{"formula": "ordered LiCNSe0.5S0.5", "sg": "P1", "case": "P1 order with 67% unlike pairs", "xc": "r2SCAN meta-GGA", "remark": "doubtful: the cell isn't fully relaxed", "volume [Å³ per atom]": 22}
{"formula": "wolframite-type MgWO4", "sg": "P2/c", "case": "-0.5% biaxial strain in the (001) plane", "xc": "DFT (PBEsol)", "volume [Å³ per atom]": 11, "experiment": "unstrained MgWO4 (P2/c): volume 11.00 Å³/atom (diffraction)"}
{"formula": "Au2In3Pt", "sg": "P4/mmm", "xc": "OFR2", "volume [Å³ per atom]": 19}
{"formula": "Ag6BiNi3Sn2", "sg": "P3m1", "xc": "PET-OMat-S (machine-learned potential)", "volume [Å³ per atom]": 18}